Calculated properties

Q: What does GGA-PBEsol give for RuNiAl2 (space group P4/mmm)?
A: The E_form is -0.7 eV per atom.

Task: estimate the PET-OMat-S+D3(BJ) (machine-learned potential) result for indium(I) iodide (space group Cmcm) (uniaxial strain ∥ [010]: -1.6%).
Answer: V/N 35 Å³/atom
In the lab, unstrained InI (Cmcm) shows a volume of 37.35 Å³/atom (diffraction).

Q: What does GGA-PBE give for ScGaN2 (space group C2/m) (remark: doubtful)?
A: The reciprocal of the direction-averaged inverse hole effective mass is 0.383 m_e.

Q: What does vdW-DF-cx give for Co2Ni (space group Cm) (+3% uniaxial strain along [001])?
A: The magnetic moment per atom is 1.3 μ_B/atom.

Task: estimate the GGA-PBEsol result for Sn3SiGe2 (space group Imm2) (-2% biaxial strain in the (001) plane).
Answer: longest Si bond length in the first coordination shell 2.583 angstrom and relative change in the (001) interplanar spacing 1.867 %

Q: What does GGA-PBE give for NaCaAsO4 (space group Pnma)?
A: The theoretical bandgap energy is 3.7 eV.

Task: estimate the WC result for Ba2PdO3 (space group Immm) (+3% equibiaxial strain in (001)).
Answer: theoretical bandgap energy 0.0 eV

Q: What does DFT-LDA give for Sn4SSe3 (space group Pm)?
A: The V/N is 25 Å³/atom.

Task: estimate the GGA-PBE result for HfZrO4 (space group Pc).
Answer: lattice constant a 5.076 angstrom, unit cell dimension b 5.294 angstrom, c lattice constant 5.105 angstrom, density 8.080 g/cm3, average nearest-neighbor distance ⟨d_NN⟩ 2.071 angstrom and angle β between the conventional lattice vectors a and c 90.40 °

Task: estimate the HSE06@PBE result for SrC2N2S2 (space group C2/c) (-3% biaxial strain in the (001) plane).
Answer: theoretical lowest direct bandgap 5.027 eV

Q: What does DFT-LDA give for 8H-zinc sulfide (space group P63mc) (+1.6% equibiaxial strain in (0001))?
A: The reciprocal of the direction-averaged inverse hole effective mass is 0.366 m_e.
Experimentally, unstrained ZnS (phase not stated) has a hole mass of 0.57 m_e (weighted average).

Q: What does GGA-PBEsol give for TlGaBi2 (space group P4/mmm)?
A: The average DOS within approximately ±0.2 eV of the Fermi level is 0.605 states/eV per atom.

Task: estimate the PBE+U result for NaBiV2O6 (space group P1).
Answer: E_form -2.2 eV per atom

Task: estimate the GGA-PBE result for GaBBi2 (space group P-4m2) (4 GPa).
Answer: V/N 25 Å³/atom

Task: estimate the PW91 result for HfTi4Se10 (space group P-3m1) (-1.2% equibiaxial strain in (0001)).
Answer: average DOS within approximately ±0.4 eV of the Fermi level 0.301 states/eV per atom

Q: What does GGA-PBEsol give for Ba4P2FCl (space group C2/m) (-0.5% equibiaxial strain in (010))?
A: The V/N is 31 Å³/atom.

Q: What does GGA-PBEsol give for K2CuFeH6 (space group P4/mmm)?
A: The magnetic moment per atom is 0.2 μ_B/atom.

Task: estimate the GGA-PBE result for WCrO6 (space group P4/nmm).
Answer: density 4.535 g/cm3, average nearest-neighbor distance ⟨d_NN⟩ 1.755 angstrom, lattice constant a 5.095 angstrom, c lattice constant 9.361 angstrom and mean distance d_avg of the 5 nearest atoms from the Cr site 1.786 angstrom

Q: What does GGA-PBEsol give for Pt10HgPbSi2 (space group Pmmm)?
A: The V/N is 16 Å³/atom.

Task: estimate the GGA-PBEsol result for CaHg2Sb2 (space group I4/mmm).
Answer: density 8.143 g/cm3

Q: What does PET-MAD-S 1.6 (machine-learned potential) give for α-magnesium hydride?
A: The K_0 is 51 GPa.
When it is measured, the bulk modulus is 45 GPa (TiO2 type).

Task: estimate the DFT-LDA result for η-Ta2N3 (space group Pnma).
Answer: average DOS within approximately ±0.4 eV of the Fermi level 0.275 states/eV per atom

Task: estimate the GGA-PBEsol result for tulameenite (FePt2Cu) (remark: not the ground state).
Answer: magnetic moment per atom 1.0 μ_B/atom

Task: estimate the GGA-PBE result for InGaTe2 (space group I222) (+1% equibiaxial strain in (100)).
Answer: longest In bond length in the first coordination shell 3.610 angstrom and relative change in the (100) interplanar spacing -0.441 %